## BaHf5Sn3 in C2/m
r²SCAN results
max. atomic moment: 0.40 μB
net magnetization: 0.00 T
absolute value of the spin polarization at E_F: 0.00 %
energy by which FM order is favored over the best competing order: -14 meV per magnetic atom

## AgMo(PO4)F2 in P21/m
r2SCAN+rVV10 results
max. atomic moment: 1.06 μB
net magnetization: 0.00 T
energy by which FM order is favored over the best competing order: -45 meV per magnetic atom

## triclinic S₅SiTi₂ in P1̄, triclinic
r2SCAN+rVV10 results
remark: the magnetic order is undecided
max. atomic moment: 0.51 μB
net magnetization: 0.04 T
absolute value of the spin polarization at E_F: 31 %

## CaMn2F6 in Ccce
r2SCAN+U results
max. atomic moment: 4.23 μB
net magnetization: 0.00 T
energy by which FM order is favored over the best competing order: -5 meV per magnetic atom

## triclinic MgMo₂Se₆W in P1̄, triclinic
r2SCAN+rVV10 results
remark: the magnetic order is undecided
max. atomic moment: 0.18 μB
net magnetization: 0.01 T
absolute value of the spin polarization at E_F: 63 %
energy by which FM order is favored over the best competing order: 0.0 meV per magnetic atom

## NiCr2O4 in I41/amd
r2SCAN+U results
remark: the magnetic order is undecided
max. atomic moment: 2.44 μB
net magnetization: 0.16 T
measured: net moment = 0.0429 μB/atom; NiCr2O4 (Fddd): ordered moment = 1.83 μB (for Ni, 2 K, neutron powder diffraction)

## orthorhombic FeO₅ScTa in Cmc2₁, orthorhombic
r2SCAN+U results
max. atomic moment: 3.41 μB
energy by which FM order is favored over the best competing order: -17 meV per magnetic atom

## orthorhombic MnO₆SrW in Pna2₁, orthorhombic
r2SCAN+U results
max. atomic moment: 2.54 μB
net magnetization: 0.00 T
energy by which FM order is favored over the best competing order: -13 meV per magnetic atom

## tetragonal F₅GaNi in I4̄2d, tetragonal
r2SCAN+U results
max. atomic moment: 1.75 μB
net magnetization: 0.00 T
energy by which FM order is favored over the best competing order: -8 meV per magnetic atom

## tetragonal Al₉Ge₇Mn₈ in P4mm, tetragonal
r²SCAN results
max. atomic moment: 2.46 μB
net magnetization: 0.59 T
absolute value of the spin polarization at E_F: 42 %
energy by which FM order is favored over the best competing order: 10 meV per magnetic atom

## monoclinic Mg₅N₁₂Ti₄V₂Zn in C2/m, monoclinic
r²SCAN results
max. atomic moment: 0.69 μB
net magnetization: 0.00 T
energy by which FM order is favored over the best competing order: -8 meV per magnetic atom

## Cs3Mn3InAsF9 in C222
r²SCAN results
max. atomic moment: 4.27 μB
net magnetization: 0.00 T
energy by which FM order is favored over the best competing order: -28 meV per magnetic atom